Relaxed structures from a DFT study of Si on Sr's site in SrBi2Ta2O9 (Cmc21)

They can include metastable forms and reference structures, such as a clean host or a free molecule. Learned potentials proposed many of the starting structures, and made any amorphous part.

A periodic cell (Bi16O72SiSr7Ta16, charge +2), relaxed in HSE06 with forces of up to 0.12 eV/Å left:
112
Lattice="0 0 -11.1166 0 11.1055 -5.5583 12.5713 -2.7764 0" pbc="T T T"
O 10.319 8.368 -15.458
O 1.689 8.504 -15.409
O 6.292 8.398 -15.177
O 8.672 4.532 -14.164
O 0.035 6.742 -14.178
O 3.906 7.333 -14.145
Ta 10.517 4.219 -14.047
Ta 2.071 6.91 -13.996
Sr 12.556 6.977 -14.017
Bi 4.847 3.869 -13.543
Bi 7.513 6.737 -13.515
Bi 4.991 9.52 -13.52
O 2.033 5.361 -12.851
O 10.791 8.374 -12.761
O 10.605 2.815 -12.715
O 10.905 5.578 -12.697
O 1.692 8.235 -12.603
O 6.25 2.681 -12.383
O 6.237 8.199 -12.388
O 6.251 5.477 -12.28
O 1.307 2.049 -11.944
O 3.787 3.689 -11.588
O 8.676 6.733 -11.467
O 3.915 9.459 -11.485
O 8.614 1.219 -11.441
Ta 10.5 6.998 -11.264
Ta 10.435 1.39 -11.249
Sr 12.518 4.186 -11.209
O 0.061 4.401 -11.221
Ta 2.067 9.687 -11.247
O 0.043 9.927 -11.221
Ta 2.019 4.156 -11.114
Bi 7.413 -1.321 -10.867
Si 0.858 0.927 -10.816
Bi 5.103 1.495 -10.848
Bi 7.464 4.265 -10.789
Bi 5.11 7.031 -10.835
O 2.317 0.302 -10.215
O 2.214 5.745 -10.073
O 10.486 8.431 -9.969
O 10.506 2.892 -9.947
O 10.826 5.639 -9.887
O 10.638 0.135 -9.805
O 1.806 8.464 -9.808
O 6.324 0.08 -9.629
O 6.248 2.879 -9.639
O 6.304 5.649 -9.601
O 6.292 8.39 -9.619
O 2.073 3.114 -9.537
O 0.235 1.299 -9.326
O 0.051 6.768 -8.598
Ta 10.351 -1.33 -8.528
Ta 10.486 4.212 -8.471
O 8.659 4.559 -8.493
Ta 2.108 6.908 -8.454
Sr 12.541 6.943 -8.475
Sr 12.528 1.41 -8.447
O 3.93 7.36 -8.416
O 8.573 -1.102 -8.331
Ta 2.241 1.485 -8.343
O 4.05 1.618 -8.278
Bi 5.043 9.419 -8.068
Bi 7.516 1.157 -7.998
Bi 7.534 6.666 -8.001
Bi 4.998 3.967 -7.9
O 1.9 -0.095 -7.314
O 2.072 5.417 -7.26
O 10.569 2.763 -7.166
O 10.404 8.258 -7.209
O 10.978 -0.045 -7.136
O 10.971 5.596 -7.073
O 1.622 2.62 -6.964
O 1.636 8.236 -6.999
O 6.261 -0.081 -6.779
O 6.282 2.631 -6.803
O 6.276 5.414 -6.805
O 6.327 8.251 -6.797
O 8.677 0.997 -5.858
O 3.891 3.76 -5.872
O 8.613 6.573 -5.775
Ta 2.239 9.581 -5.761
Ta 10.497 1.361 -5.708
Sr 12.537 4.105 -5.672
O 0.039 4.387 -5.728
Ta 10.37 6.986 -5.699
O 4.03 9.312 -5.746
O 0.197 10.59 -5.728
Sr 12.517 -1.41 -5.597
Ta 2.06 4.143 -5.598
Bi 5.101 1.459 -5.324
Bi 7.579 -1.235 -5.165
Bi 5.055 7.041 -5.155
Bi 7.501 4.259 -5.12
O 2.162 0.188 -4.481
O 2.149 5.716 -4.497
O 10.5 2.828 -4.4
O 10.963 5.659 -4.376
O 10.871 0.052 -4.32
O 6.243 2.793 -4.05
O 1.73 2.945 -4.112
O 6.29 0.057 -4.046
O 6.29 5.626 -4.03
O 8.64 -1.002 -3.047
O 0.016 1.165 -3.039
Ta 10.483 -1.345 -2.854
Ta 2.023 1.25 -2.879
Sr 12.472 1.432 -2.872
O 3.768 1.904 -2.708
Bi 7.521 1.213 -2.449
O 2.257 -0.327 -1.84
O 10.809 0.044 -1.558
O 6.273 -0.074 -1.239

A periodic cell (Bi16O72SiSr7Ta16, charge +1, net moment 1 μB), relaxed in HSE06:
112
Lattice="0 0 -11.1166 0 11.1055 -5.5583 12.5713 -2.7764 0" pbc="T T T"
O 10.555 8.6 -15.729
O 1.683 8.404 -15.445
O 6.252 8.457 -15.15
O 3.92 7.291 -14.166
O 12.557 3.962 -14.131
O 8.648 4.531 -14.131
Ta 10.486 4.167 -13.983
Ta 2.091 6.939 -14.014
Sr 0.029 9.611 -13.901
Bi 7.532 6.733 -13.47
Bi 5.043 9.54 -13.48
Bi 4.984 3.973 -13.437
O 10.5 2.692 -12.764
O 10.573 8.218 -12.849
O 1.725 2.776 -12.652
O 2.061 5.507 -12.73
O 10.874 5.476 -12.612
O 1.716 8.273 -12.638
O 6.233 8.164 -12.355
O 6.264 2.638 -12.325
O 6.298 5.411 -12.32
O 8.657 1.029 -11.397
O 3.926 3.828 -11.369
O 8.652 6.592 -11.379
O 3.929 9.372 -11.361
O 12.566 1.643 -11.252
O 12.564 7.149 -11.287
Ta 10.516 1.314 -11.237
Ta 2.067 4.124 -11.208
Sr 0.027 6.937 -11.202
Ta 10.492 6.939 -11.212
Ta 2.093 9.73 -11.217
Bi 7.459 -1.232 -10.775
Bi 5.078 1.578 -10.719
Bi 7.542 4.345 -10.694
Bi 5.022 7.131 -10.739
Si 12.164 -2.064 -10.55
O 10.453 2.884 -9.997
O 10.462 8.454 -10.031
O 2.371 0.058 -9.937
O 2.084 5.649 -9.943
O 1.834 2.867 -9.779
O 10.858 5.64 -9.83
O 1.7 8.393 -9.85
O 10.763 0.109 -9.749
O 6.312 0.13 -9.583
O 6.28 2.914 -9.555
O 6.306 5.706 -9.581
O 6.271 8.432 -9.565
O 0.022 1.009 -8.971
Ta 2.212 1.403 -8.481
O 12.547 3.956 -8.532
Ta 10.481 4.12 -8.502
Sr 0.027 4.182 -8.464
O 8.658 4.568 -8.548
O 3.91 7.357 -8.514
Sr 0.021 9.738 -8.451
Ta 10.356 -1.324 -8.384
O 8.563 -1.134 -8.432
O 4.012 1.734 -8.412
Ta 2.08 6.969 -8.442
Bi 7.485 6.758 -7.994
Bi 5.033 9.518 -7.982
Bi 7.498 1.232 -7.885
Bi 5.019 3.978 -7.881
O 10.452 8.166 -7.267
O 1.973 -0.048 -7.191
O 10.468 2.677 -7.216
O 2.061 5.498 -7.174
O 10.945 -0.115 -7.066
O 1.609 2.682 -7.105
O 10.914 5.511 -7.025
O 1.62 8.33 -7.043
O 6.299 -0.139 -6.781
O 6.278 2.661 -6.752
O 6.295 5.435 -6.789
O 6.284 8.232 -6.803
O 8.674 0.967 -5.811
O 12.551 1.626 -5.78
O 3.892 3.76 -5.834
Ta 10.365 6.833 -5.756
O 3.992 9.311 -5.798
Ta 2.053 4.123 -5.68
O 8.575 6.626 -5.696
Ta 2.216 9.729 -5.662
Sr 0.03 1.351 -5.596
Ta 10.508 1.392 -5.642
Sr 0.028 6.902 -5.646
O 0.027 10.316 -5.541
Bi 7.577 -1.173 -5.124
Bi 4.985 1.549 -5.077
Bi 7.489 4.299 -5.107
Bi 5.04 7.091 -5.14
O 2.106 0.073 -4.404
O 10.463 2.882 -4.441
O 2.066 5.595 -4.406
O 10.894 0.079 -4.278
O 1.681 2.82 -4.304
O 10.871 5.692 -4.295
O 6.302 0.109 -3.99
O 6.243 2.894 -3.994
O 6.28 5.663 -3.994
O 8.673 -0.996 -3.011
O 0.006 1.135 -3.044
O 3.902 1.772 -3.018
Ta 10.522 -1.381 -2.858
Ta 2.046 1.405 -2.821
Sr 0.021 4.17 -2.836
Bi 7.579 1.201 -2.337
O 2.157 -0.119 -1.648
O 10.865 -0.048 -1.517
O 6.297 -0.121 -1.217

A periodic cell (Bi16O72SiSr7Ta16), relaxed in HSE06:
112
Lattice="0 0 -11.1166 0 11.1055 -5.5583 12.5713 -2.7764 0" pbc="T T T"
O 10.569 8.559 -15.699
O 1.699 8.381 -15.442
O 6.248 8.459 -15.14
O 3.922 7.29 -14.152
O 12.559 3.949 -14.131
O 8.637 4.524 -14.124
Ta 10.481 4.17 -13.989
Ta 2.087 6.942 -14.009
Sr 0.011 9.642 -13.949
Bi 7.53 6.733 -13.464
Bi 5.035 9.535 -13.464
Bi 4.984 3.967 -13.426
O 10.562 8.223 -12.821
O 10.492 2.725 -12.742
O 1.754 2.812 -12.686
O 2.066 5.518 -12.724
O 10.874 5.488 -12.624
O 1.703 8.282 -12.644
O 6.255 2.628 -12.326
O 6.301 5.4 -12.318
O 6.228 8.153 -12.349
O 8.64 1.046 -11.372
O 3.926 3.825 -11.36
O 8.651 6.578 -11.368
O 3.921 9.361 -11.358
O 12.563 1.652 -11.263
O 12.564 7.154 -11.291
Ta 10.508 1.332 -11.226
Ta 2.06 4.125 -11.21
Sr 0.013 6.941 -11.21
Ta 10.492 6.947 -11.216
Ta 2.08 9.73 -11.219
Si 12.298 -1.948 -10.707
Bi 7.487 -1.232 -10.733
Bi 5.064 1.574 -10.694
Bi 7.547 4.349 -10.684
Bi 5.018 7.132 -10.71
O 10.455 2.906 -9.993
O 2.086 5.659 -9.956
O 10.458 8.445 -10.022
O 2.362 0.05 -9.94
O 1.832 2.889 -9.773
O 10.872 5.641 -9.83
O 1.688 8.394 -9.849
O 10.742 0.148 -9.744
O 6.31 0.125 -9.573
O 6.277 2.913 -9.554
O 6.314 5.707 -9.57
O 6.269 8.437 -9.555
O 0.023 1.004 -8.943
O 8.599 -1.15 -8.495
Ta 2.166 1.399 -8.487
O 12.554 3.943 -8.532
Ta 10.489 4.146 -8.485
Sr 0.015 4.175 -8.47
O 8.659 4.577 -8.541
O 3.906 7.359 -8.523
Ta 10.412 -1.358 -8.439
O 3.984 1.742 -8.446
Ta 2.072 6.964 -8.447
Sr 0.014 9.747 -8.436
Bi 7.502 6.752 -7.958
Bi 7.516 1.212 -7.878
Bi 5.017 3.959 -7.878
Bi 5.025 9.517 -7.949
O 10.451 8.172 -7.27
O 1.991 -0.05 -7.186
O 10.468 2.688 -7.21
O 2.076 5.491 -7.182
O 10.956 -0.117 -7.089
O 1.607 2.683 -7.102
O 1.616 8.316 -7.051
O 10.929 5.525 -7.028
O 6.309 -0.154 -6.784
O 6.28 2.643 -6.76
O 6.298 5.423 -6.779
O 6.272 8.213 -6.791
O 8.676 0.959 -5.823
O 12.557 1.634 -5.785
O 3.892 3.75 -5.834
O 3.966 9.298 -5.811
Ta 10.514 1.374 -5.66
Ta 2.053 4.124 -5.68
O 8.601 6.625 -5.699
Ta 10.405 6.879 -5.717
Ta 2.172 9.725 -5.66
Sr 0.019 1.349 -5.612
Sr 0.015 6.909 -5.643
O 0.028 10.219 -5.497
Bi 7.585 -1.19 -5.1
Bi 4.992 1.543 -5.072
Bi 7.499 4.314 -5.099
Bi 5.029 7.103 -5.134
O 2.1 0.073 -4.405
O 10.462 2.847 -4.425
O 2.076 5.59 -4.404
O 10.896 0.059 -4.306
O 1.677 2.816 -4.314
O 10.856 5.647 -4.298
O 6.313 0.116 -3.991
O 6.239 2.901 -3.997
O 6.284 5.673 -3.99
O 0 1.15 -3.058
O 8.669 -1.014 -3.027
O 3.899 1.756 -3.025
Ta 10.529 -1.374 -2.846
Ta 2.038 1.408 -2.822
Sr 0.007 4.174 -2.841
Bi 7.578 1.196 -2.315
O 2.14 -0.121 -1.654
O 10.8 0.03 -1.577
O 6.305 -0.134 -1.212

A periodic cell (Bi16O72SiSr7Ta16, charge +1, net moment 1 μB), relaxed in HSE06 with forces of up to 0.10 eV/Å left:
112
Lattice="0 0 -11.1166 0 11.1055 -5.5583 12.5713 -2.7764 0" pbc="T T T"
O 10.296 8.366 -15.468
O 1.686 8.495 -15.408
O 6.281 8.421 -15.178
O 8.681 4.552 -14.174
O 0.029 6.735 -14.18
Ta 10.526 4.219 -14.055
O 3.915 7.346 -14.139
Ta 2.068 6.919 -14.01
Sr 0.009 9.751 -14.015
Bi 4.855 3.872 -13.537
Bi 7.518 6.731 -13.507
Bi 4.988 9.507 -13.505
O 2.026 5.382 -12.816
O 10.795 8.369 -12.769
O 10.594 2.813 -12.726
O 10.916 5.575 -12.702
O 1.688 8.237 -12.602
O 6.247 2.665 -12.385
O 6.238 8.191 -12.382
O 6.263 5.449 -12.302
O 1.288 2.049 -11.924
O 3.799 3.674 -11.579
O 8.617 1.188 -11.458
O 8.682 6.701 -11.471
O 3.923 9.437 -11.47
Ta 10.443 1.394 -11.254
Ta 10.509 6.995 -11.265
Ta 2.064 9.697 -11.263
Sr 12.544 4.178 -11.22
O 0.031 4.392 -11.218
O 0.031 9.925 -11.206
Ta 2.001 4.126 -11.15
Bi 5.097 1.523 -10.857
Bi 7.426 -1.295 -10.848
Si 0.833 0.918 -10.797
Bi 7.475 4.288 -10.785
Bi 5.084 7.062 -10.805
O 2.276 0.282 -10.178
O 10.489 2.897 -9.958
O 2.18 5.68 -10.039
O 10.466 8.433 -9.98
O 10.832 5.64 -9.889
O 10.633 0.144 -9.809
O 1.795 8.436 -9.816
O 6.333 0.102 -9.636
O 6.232 2.901 -9.642
O 2.067 3.061 -9.554
O 6.312 5.671 -9.608
O 6.282 8.412 -9.621
O 0.175 1.288 -9.319
O 0.036 6.756 -8.597
Ta 10.373 -1.333 -8.536
Sr 12.561 1.409 -8.455
Ta 10.498 4.212 -8.476
O 8.667 4.569 -8.496
Ta 2.103 6.916 -8.499
O 3.941 7.342 -8.464
Sr 0.002 9.719 -8.481
Ta 2.255 1.492 -8.351
O 8.592 -1.092 -8.345
O 4.063 1.617 -8.252
Bi 5.042 9.43 -8.054
Bi 7.521 1.161 -7.997
Bi 7.54 6.678 -7.993
Bi 4.998 3.973 -7.893
O 1.89 -0.076 -7.277
O 10.569 2.759 -7.173
O 2.057 5.431 -7.217
O 10.387 8.256 -7.218
O 10.994 -0.044 -7.142
O 10.985 5.596 -7.08
O 1.618 2.633 -6.97
O 1.64 8.239 -7.002
O 6.272 -0.09 -6.786
O 6.285 2.629 -6.805
O 6.287 5.406 -6.812
O 6.319 8.236 -6.802
O 8.681 0.986 -5.867
O 3.906 3.749 -5.869
O 8.625 6.554 -5.791
O 4.034 9.306 -5.753
Ta 2.238 9.583 -5.78
Ta 10.506 1.36 -5.715
Sr 12.567 4.104 -5.682
O 0.027 4.385 -5.709
Ta 10.385 6.985 -5.705
O 0.158 10.588 -5.722
Sr 12.542 -1.408 -5.598
Ta 2.064 4.157 -5.637
Bi 5.09 1.49 -5.311
Bi 7.575 -1.217 -5.174
Bi 7.505 4.275 -5.124
Bi 5.045 7.059 -5.147
O 2.159 5.693 -4.464
O 2.156 0.165 -4.444
O 10.493 2.829 -4.408
O 10.977 5.66 -4.381
O 10.867 0.05 -4.326
O 6.295 0.075 -4.054
O 6.237 2.818 -4.055
O 1.727 2.93 -4.119
O 6.297 5.645 -4.038
O 12.566 -1.619 -3.039
O 8.642 -0.983 -3.045
Ta 10.488 -1.347 -2.861
Ta 2.017 1.28 -2.888
Sr 12.492 1.427 -2.889
O 3.787 1.889 -2.715
Bi 7.539 1.198 -2.443
O 2.244 -0.299 -1.799
O 10.811 0.043 -1.566
O 6.28 -0.093 -1.254

A periodic cell (Bi16O72SiSr7Ta16, charge +2), relaxed in DD-RSH-CAM with forces of up to 0.13 eV/Å left:
112
Lattice="0 0 -11.1166 0 11.1055 -5.5583 12.5713 -2.7764 0" pbc="T T T"
O 10.361 8.371 -15.466
O 1.672 8.498 -15.441
O 6.249 8.428 -15.171
O 8.695 4.526 -14.178
O 0.029 6.762 -14.188
O 3.876 7.312 -14.195
Ta 10.532 4.219 -14.049
Ta 2.048 6.907 -14.007
Sr 12.557 6.978 -14.027
Bi 4.832 3.822 -13.505
Bi 7.502 6.727 -13.443
Bi 5.002 9.538 -13.444
O 2.007 5.404 -12.839
O 10.798 8.383 -12.774
O 10.621 2.826 -12.724
O 10.906 5.583 -12.716
O 1.694 8.259 -12.634
O 6.199 2.622 -12.376
O 6.193 8.155 -12.381
O 6.285 5.46 -12.233
O 1.284 2.03 -11.95
O 3.73 3.676 -11.603
O 8.703 6.751 -11.469
O 3.893 9.479 -11.488
O 8.65 1.228 -11.441
Ta 10.467 1.393 -11.25
O 0.05 4.405 -11.269
Ta 10.521 7.005 -11.275
Ta 2.049 9.686 -11.261
O 0.041 9.928 -11.259
Sr 12.522 4.19 -11.226
Ta 1.991 4.159 -11.108
Bi 7.404 -1.335 -10.821
Si 0.867 0.907 -10.834
Bi 5.127 7.019 -10.783
Bi 5.098 1.486 -10.744
Bi 7.474 4.277 -10.718
O 2.309 0.286 -10.242
O 2.174 5.735 -10.063
O 10.548 2.886 -9.951
O 10.53 8.422 -9.976
O 10.847 5.638 -9.91
O 10.689 0.132 -9.826
O 1.779 8.456 -9.844
O 6.354 0.097 -9.619
O 6.215 2.92 -9.641
O 2.007 3.119 -9.552
O 6.345 5.683 -9.578
O 6.278 8.414 -9.616
O 0.262 1.261 -9.339
O 0.05 6.785 -8.607
Ta 10.376 -1.325 -8.541
Ta 10.506 4.217 -8.483
O 8.688 4.558 -8.534
Ta 2.088 6.916 -8.461
Sr 12.532 6.938 -8.495
O 8.608 -1.076 -8.367
Sr 12.521 1.436 -8.438
Ta 2.206 1.49 -8.36
O 4.012 1.634 -8.382
O 3.901 7.38 -8.444
Bi 5.036 9.381 -8.012
Bi 7.544 1.128 -7.928
Bi 7.54 6.654 -7.929
Bi 5.003 3.957 -7.834
O 1.894 -0.069 -7.313
O 2.049 5.454 -7.256
O 10.991 -0.039 -7.159
O 10.586 2.78 -7.176
O 10.442 8.273 -7.213
O 10.97 5.607 -7.092
O 1.62 2.636 -6.989
O 1.614 8.26 -7.032
O 6.279 -0.112 -6.774
O 6.243 2.576 -6.79
O 6.324 5.358 -6.794
O 6.309 8.212 -6.792
O 8.709 1.001 -5.895
O 3.862 3.778 -5.879
O 0.03 4.391 -5.77
O 8.642 6.59 -5.781
O 4.006 9.282 -5.785
Ta 2.225 9.577 -5.774
Ta 10.52 1.369 -5.713
Sr 12.534 4.113 -5.685
Ta 10.392 6.993 -5.702
O 0.206 10.581 -5.738
Sr 12.521 -1.406 -5.613
Ta 2.041 4.141 -5.606
Bi 5.13 1.438 -5.267
Bi 7.612 -1.25 -5.066
Bi 5.03 7.044 -5.069
Bi 7.499 4.267 -5.049
O 2.117 0.172 -4.475
O 2.096 5.694 -4.486
O 10.537 2.82 -4.406
O 10.97 5.663 -4.391
O 10.885 0.055 -4.341
O 1.692 2.939 -4.153
O 6.349 0.094 -4.048
O 6.215 2.819 -4.045
O 6.312 5.651 -4.006
O 8.674 -1.035 -3.082
O 0.011 1.172 -3.052
Ta 10.515 -1.349 -2.859
Ta 1.998 1.238 -2.888
Sr 12.468 1.448 -2.886
O 3.723 1.928 -2.749
Bi 7.517 1.217 -2.352
O 2.244 -0.314 -1.849
O 10.801 0.058 -1.588
O 6.314 -0.125 -1.221

A periodic cell (Bi16O72SiSr7Ta16, charge +1, net moment 1 μB), relaxed in DD-RSH-CAM with forces of up to 0.18 eV/Å left:
112
Lattice="0 0 -11.1166 0 11.1055 -5.5583 12.5713 -2.7764 0" pbc="T T T"
O 10.582 8.582 -15.716
O 1.678 8.39 -15.466
O 6.211 8.499 -15.152
O 8.676 4.524 -14.152
O 3.894 7.279 -14.186
O 12.558 3.975 -14.142
Ta 10.506 4.167 -13.991
Ta 2.07 6.938 -14.021
Sr 0.031 9.607 -13.918
Bi 4.986 3.962 -13.38
Bi 7.529 6.719 -13.413
Bi 5.045 9.534 -13.419
O 10.608 8.246 -12.832
O 10.534 2.722 -12.748
O 1.729 2.797 -12.682
O 2.027 5.53 -12.719
O 1.711 8.285 -12.661
O 10.88 5.493 -12.641
O 6.197 8.118 -12.354
O 6.225 2.587 -12.328
O 6.33 5.362 -12.324
O 8.691 1.041 -11.412
O 3.896 3.838 -11.383
O 8.68 6.601 -11.402
O 3.904 9.378 -11.381
O 12.568 1.638 -11.269
O 12.567 7.136 -11.301
Ta 10.542 1.31 -11.245
Ta 2.044 4.125 -11.213
Sr 0.028 6.933 -11.218
Ta 10.512 6.94 -11.222
Ta 2.074 9.732 -11.227
Bi 7.462 -1.225 -10.718
Bi 5.079 1.582 -10.663
Bi 5.019 7.139 -10.677
Si 12.162 -2.079 -10.552
Bi 7.54 4.349 -10.636
O 10.492 2.859 -9.979
O 10.5 8.425 -10.015
O 2.336 0.035 -9.926
O 2.048 5.631 -9.931
O 10.865 5.625 -9.86
O 1.691 8.383 -9.875
O 10.783 0.092 -9.778
O 1.818 2.855 -9.804
O 6.349 0.171 -9.587
O 6.242 2.955 -9.559
O 6.339 5.744 -9.585
O 6.236 8.476 -9.567
O 0.019 1.007 -8.988
O 8.687 4.559 -8.573
O 8.591 -1.132 -8.453
Ta 2.192 1.401 -8.491
O 12.548 3.969 -8.545
Ta 10.503 4.117 -8.512
Sr 0.029 4.191 -8.476
O 3.878 7.363 -8.539
Sr 0.021 9.746 -8.476
Ta 10.375 -1.322 -8.39
O 3.982 1.735 -8.442
Ta 2.057 6.972 -8.449
Bi 7.473 6.749 -7.942
Bi 5.033 9.501 -7.926
Bi 7.5 1.221 -7.83
Bi 5.016 3.965 -7.825
O 10.489 8.192 -7.252
O 1.947 -0.029 -7.183
O 10.501 2.709 -7.198
O 2.029 5.523 -7.164
O 10.95 -0.093 -7.093
O 1.602 2.695 -7.131
O 10.925 5.53 -7.053
O 1.607 8.346 -7.069
O 6.334 -0.18 -6.779
O 6.243 2.62 -6.754
O 6.323 5.395 -6.79
O 6.249 8.19 -6.805
O 8.701 0.971 -5.83
O 12.552 1.617 -5.791
O 3.864 3.768 -5.85
Ta 10.386 6.831 -5.763
O 3.965 9.318 -5.817
Ta 2.034 4.122 -5.687
O 8.604 6.618 -5.731
Sr 0.031 6.901 -5.66
Ta 2.195 9.727 -5.668
Sr 0.03 1.351 -5.616
Ta 10.529 1.392 -5.648
O 0.026 10.309 -5.53
Bi 7.573 -1.166 -5.059
Bi 7.488 4.312 -5.054
Bi 5.031 7.104 -5.086
Bi 4.987 1.558 -5.015
O 2.069 0.051 -4.396
O 10.498 2.85 -4.422
O 2.032 5.573 -4.397
O 10.901 0.061 -4.307
O 1.675 2.807 -4.331
O 10.881 5.675 -4.32
O 6.333 0.15 -3.985
O 6.211 2.933 -3.989
O 6.308 5.702 -3.994
O 0.008 1.155 -3.059
O 8.706 -1.004 -3.036
O 3.874 1.757 -3.037
Ta 10.545 -1.384 -2.863
Sr 0.023 4.175 -2.856
Ta 2.026 1.405 -2.827
Bi 7.581 1.193 -2.278
O 2.122 -0.095 -1.637
O 10.864 -0.023 -1.553
O 6.339 -0.168 -1.222

A periodic cell (Bi16O72SiSr7Ta16), relaxed in DD-RSH-CAM with forces of up to 0.17 eV/Å left:
112
Lattice="0 0 -11.1166 0 11.1055 -5.5583 12.5713 -2.7764 0" pbc="T T T"
O 10.598 8.542 -15.691
O 1.692 8.368 -15.465
O 6.21 8.5 -15.142
O 3.895 7.279 -14.173
O 12.559 3.962 -14.143
O 8.665 4.517 -14.146
Ta 10.501 4.17 -13.996
Ta 2.066 6.941 -14.016
Sr 0.013 9.641 -13.966
Bi 4.983 3.957 -13.367
Bi 7.529 6.72 -13.406
Bi 5.035 9.528 -13.404
O 10.599 8.249 -12.808
O 1.757 2.829 -12.712
O 10.53 2.752 -12.728
O 2.028 5.541 -12.714
O 10.882 5.505 -12.653
O 1.697 8.295 -12.669
O 6.194 8.111 -12.35
O 6.218 2.579 -12.328
O 6.334 5.351 -12.323
O 8.675 1.058 -11.386
O 3.896 3.836 -11.373
O 8.679 6.59 -11.392
O 3.896 9.369 -11.376
O 12.565 1.647 -11.28
O 12.567 7.141 -11.304
Ta 10.533 1.329 -11.235
Ta 2.037 4.125 -11.215
Sr 0.014 6.939 -11.225
Ta 10.511 6.948 -11.226
Ta 2.061 9.732 -11.229
Si 12.287 -1.967 -10.707
Bi 7.488 -1.226 -10.677
Bi 5.018 7.14 -10.651
Bi 5.065 1.578 -10.638
Bi 7.547 4.357 -10.624
O 10.494 2.882 -9.975
O 10.499 8.418 -10.009
O 2.327 0.026 -9.927
O 2.049 5.64 -9.943
O 10.878 5.627 -9.86
O 1.682 8.384 -9.876
O 10.759 0.134 -9.769
O 1.818 2.879 -9.796
O 6.346 0.166 -9.577
O 6.242 2.953 -9.558
O 6.346 5.744 -9.573
O 6.236 8.482 -9.559
O 0.02 1.007 -8.961
O 8.688 4.569 -8.565
O 8.628 -1.154 -8.518
Ta 2.146 1.399 -8.495
O 3.956 1.743 -8.476
O 12.555 3.959 -8.543
Ta 10.51 4.144 -8.496
Sr 0.017 4.186 -8.48
Ta 2.051 6.967 -8.454
O 3.877 7.364 -8.548
Sr 0.014 9.754 -8.463
Ta 10.43 -1.355 -8.443
Bi 7.492 6.741 -7.907
Bi 5.028 9.504 -7.892
Bi 7.517 1.202 -7.822
Bi 5.016 3.948 -7.824
O 10.483 8.193 -7.26
O 1.963 -0.028 -7.179
O 10.503 2.718 -7.194
O 2.041 5.517 -7.172
O 10.961 -0.098 -7.114
O 1.6 2.696 -7.127
O 10.941 5.543 -7.054
O 1.605 8.332 -7.076
O 6.342 -0.195 -6.785
O 6.247 2.602 -6.763
O 6.328 5.382 -6.78
O 6.236 8.17 -6.794
O 3.865 3.76 -5.851
O 8.702 0.967 -5.841
O 12.558 1.622 -5.796
O 3.941 9.305 -5.827
Ta 10.533 1.375 -5.664
Ta 2.035 4.124 -5.686
O 8.627 6.622 -5.732
Sr 0.019 6.907 -5.659
Ta 10.423 6.872 -5.728
Ta 2.154 9.724 -5.666
Sr 0.019 1.35 -5.628
O 0.025 10.214 -5.496
Bi 5.021 7.113 -5.079
Bi 7.581 -1.181 -5.038
Bi 4.994 1.552 -5.01
Bi 7.497 4.323 -5.044
O 2.061 0.051 -4.398
O 10.498 2.82 -4.41
O 2.04 5.567 -4.394
O 10.901 0.043 -4.333
O 1.672 2.804 -4.339
O 10.865 5.633 -4.323
O 6.343 0.156 -3.987
O 6.207 2.939 -3.992
O 6.313 5.71 -3.989
O 0.001 1.168 -3.073
O 8.701 -1.025 -3.048
O 3.87 1.74 -3.043
Ta 10.551 -1.377 -2.85
Sr 0.009 4.178 -2.861
Ta 2.018 1.406 -2.826
Bi 7.581 1.189 -2.257
O 2.111 -0.1 -1.645
O 10.802 0.047 -1.605
O 6.346 -0.179 -1.215
